Calculated properties

* SrCu₂Se₂ [I4/mmm]: DFT-PBEsol (remark: doubtful) mean electronic relative permittivity 11.62, long-wavelength refractive index (mean over directions) 3.409
* Li4TiSnN4 [C2/m]: r2SCAN+D3(BJ)-ATM mean electronic relative permittivity 7.404, long-wavelength refractive index (mean over directions) 2.721
* Mg2AgInSe4 [I-42m], at 4 GPa: DFT-r2SCAN lowest optical phonon at the zone centre (negative if imaginary) 33.39 cm⁻¹, mean electronic relative permittivity 5.619, long-wavelength refractive index (mean over directions) 2.370
* stishovite (silica), -3% strain along the [100] axis, no transverse cell relaxation: DFT-HSE06 calculated band gap 8.1 eV; vs experiment: unstrained SiO2 (P42/mnm): optical gap = 8.75 eV (single crystal, 290 K, optical absorption threshold)